First-principles data

At the harmonic phonons in HSE06 (as a correction to r2SCAN's) level, tetragonal Cu1 Ge1 N4 P1 Zn1 [I-4] shows a minimum Γ-point optical mode frequency with the HSE06 hybrid functional (imaginary modes negative) of 125 cm^-1, a highest zone-centre mode wavenumber from HSE06 neglecting LO/TO splitting of 942 cm^-1, a minimum phonon frequency over cell-doubling q-points from HSE06 (negative values denote imaginary frequencies) of 103 cm^-1, a frequency of the most unstable phonon mode in HSE06 (negative, or 0 if all modes are stable) of 0 cm^-1, a maximum phonon frequency (HSE06) of 1021 cm^-1 and a first moment of the normalized HSE06 phonon DOS of 466 cm^-1.
According to harmonic phonons in HSE06 (as a correction to r2SCAN's), bixbyite Al$_{2}$O$_{3}$ has a minimum Γ-point optical mode frequency with the HSE06 hybrid functional (imaginary modes negative) of 248 cm^-1, a highest zone-centre mode wavenumber from HSE06 neglecting LO/TO splitting of 826 cm^-1, an ω$_{min}$ of primitive-cell-doubling phonons (HSE06, negative if imaginary) of 152 cm^-1, a frequency of the most unstable phonon mode in HSE06 (negative, or 0 if all modes are stable) of 0 cm^-1, a maximum phonon frequency (HSE06) of 887 cm^-1 and a first moment of the normalized HSE06 phonon DOS of 493 cm^-1. As measured, Al2O3 (corundum, R-3c) has a highest zone-centre phonon of 751 cm⁻¹ (ceramic, Raman backscattering).
At the harmonic phonons in HSE06 (as a correction to r2SCAN's) level, tetragonal Li1 N2 P1 [I-42d] shows a minimum Γ-point optical mode frequency with the HSE06 hybrid functional (imaginary modes negative) of 319 cm^-1, a highest zone-centre mode wavenumber from HSE06 neglecting LO/TO splitting of 1085 cm^-1, an ω$_{min}$ of primitive-cell-doubling phonons (HSE06, negative if imaginary) of 147 cm^-1, a frequency of the most unstable phonon mode in HSE06 (negative, or 0 if all modes are stable) of 0 cm^-1, a maximum phonon frequency (HSE06) of 1201 cm^-1 and a first moment of the normalized HSE06 phonon DOS of 584 cm^-1.
At the harmonic phonons in HSE06 (with PBEsol+U's Born charges) level, orthorhombic Ba4 Fe1 O12 Sb2 Sr1 [Aea2] (element: Sr) shows a minimum Γ-point optical mode frequency with the HSE06 hybrid functional (imaginary modes negative) of -31 cm^-1, a highest zone-centre mode wavenumber from HSE06 neglecting LO/TO splitting of 764 cm^-1, a minimum phonon frequency over cell-doubling q-points from HSE06 (negative values denote imaginary frequencies) of 37 cm^-1, a frequency of the most unstable phonon mode in HSE06 (negative, or 0 if all modes are stable) of -31 cm^-1 and a maximum phonon frequency (HSE06) of 808 cm^-1.
According to harmonic phonons in HSE06 (as a correction to r2SCAN's), MgPt3O6 [Cmmm] (element: Mg) has a minimum Γ-point optical mode frequency with the HSE06 hybrid functional (imaginary modes negative) of 137 cm^-1, a highest zone-centre mode wavenumber from HSE06 neglecting LO/TO splitting of 776 cm^-1, a minimum phonon frequency over cell-doubling q-points from HSE06 (negative values denote imaginary frequencies) of 49 cm^-1, a frequency of the most unstable phonon mode in HSE06 (negative, or 0 if all modes are stable) of 0 cm^-1, a maximum phonon frequency (HSE06) of 810 cm^-1 and a first moment of the normalized HSE06 phonon DOS of 417 cm^-1.
According to harmonic phonons in HSE06 (as a correction to r2SCAN's), orthorhombic Al1 H4 Li1 [Cmmm] has a minimum Γ-point optical mode frequency with the HSE06 hybrid functional (imaginary modes negative) of 184 cm^-1, a highest zone-centre mode wavenumber from HSE06 neglecting LO/TO splitting of 1736 cm^-1, an ω$_{min}$ of primitive-cell-doubling phonons (HSE06, negative if imaginary) of 108 cm^-1, a frequency of the most unstable phonon mode in HSE06 (negative, or 0 if all modes are stable) of 0 cm^-1, a maximum phonon frequency (HSE06) of 1811 cm^-1 and a first moment of the normalized HSE06 phonon DOS of 823 cm^-1. In the lab, Al1 H4 Li1 (P21/c) shows a highest zone-centre phonon of 1837 cm⁻¹ (Raman).
According to harmonic phonons in HSE06 (as a correction to r2SCAN's), MgWO4 [F-43m] (element: Mg) has a minimum Γ-point optical mode frequency with the HSE06 hybrid functional (imaginary modes negative) of 56 cm^-1, a highest zone-centre mode wavenumber from HSE06 neglecting LO/TO splitting of 1064 cm^-1, a minimum phonon frequency over cell-doubling q-points from HSE06 (negative values denote imaginary frequencies) of 16 cm^-1, a frequency of the most unstable phonon mode in HSE06 (negative, or 0 if all modes are stable) of 0 cm^-1, a maximum phonon frequency (HSE06) of 1066 cm^-1 and a first moment of the normalized HSE06 phonon DOS of 395 cm^-1. In the lab, MgWO4 (wolframite, P2/c) shows a highest zone-centre phonon of 916.8 cm⁻¹ (single crystal, Raman scattering).